1. CoNi₇Si₄ (space group P3̄m1, trigonal), at a pressure of 5 GPa: rev-vdW-DF2 density of electronic states g(E) within roughly 0.4 eV on either side of the Fermi level 0.558 states/eV per atom
2. hexagonal FeGe (space group P6/mmm, hexagonal), ferromagnetic: DFT (PBE) density of electronic states g(E) within roughly 0.4 eV on either side of the Fermi level 0.779 states/eV per atom, spin polarisation in the vicinity of the Fermi level -52.32 %, maximum atom-resolved spin moment 1.377 μ_B [expt.: FeGe (B35-type hexagonal kagome (CoSn type), P6/mmm): ordered moment = 1.5 μB (single crystal, for Fe, neutron scattering)]
3. ZrWN2 (space group P-6), -1% biaxial strain in the (0001) plane: DFT (PBEsol) density of electronic states g(E) within roughly 0.4 eV on either side of the Fermi level 0.156 states/eV per atom, E_strained − E_unstrained 4.541 meV atom⁻¹, average in-plane stress (tensile positive) -6.382 GPa
4. cubic SrVO₃, nonmagnetic calculation: LDA (VWN) density of electronic states g(E) within roughly 0.4 eV on either side of the Fermi level 0.325 states/eV per atom
5. ordered In₁.₅Ga₁.₅N₂Sb (space group P3m1, trigonal): TPSS density of electronic states g(E) within roughly 0.4 eV on either side of the Fermi level 0.248 states/eV per atom
6. HfWGeSiO8 (space group P-1): TPSS density of electronic states g(E) within roughly 0.4 eV on either side of the Fermi level 0.215 states/eV per atom
7. Mo3WO8 (space group P2/m), on the lattice of Nb3WO8: DFT (PBE) density of electronic states g(E) within roughly 0.4 eV on either side of the Fermi level 0.449 states/eV per atom
8. InNa₇O₄ (space group C2/m, monoclinic): DFT (PBE) density of electronic states g(E) within roughly 0.4 eV on either side of the Fermi level 0.194 states/eV per atom
9. GaTaTe4 (space group P2/m): PBE+D3(BJ) density of electronic states g(E) within roughly 0.4 eV on either side of the Fermi level 0.521 states/eV per atom
10. ordered Hf₀.₅Zr₀.₅Se₁.₅Te₀.₅ (space group P2₁/m, monoclinic): MS2 density of electronic states g(E) within roughly 0.4 eV on either side of the Fermi level 0.164 states/eV per atom
11. Sc5NiN6 (space group P-3m1): DFT (PBEsol) (remark: doubtful) density of electronic states g(E) within roughly 0.4 eV on either side of the Fermi level 0.266 states/eV per atom, spin polarisation in the vicinity of the Fermi level 68.50 %
12. WMo₇Ir₅Pt₃ (space group Pm, monoclinic), uniaxial ε_[001] = +2%, ε⊥ = 0: DFT (PBE) density of electronic states g(E) within roughly 0.4 eV on either side of the Fermi level 0.615 states/eV per atom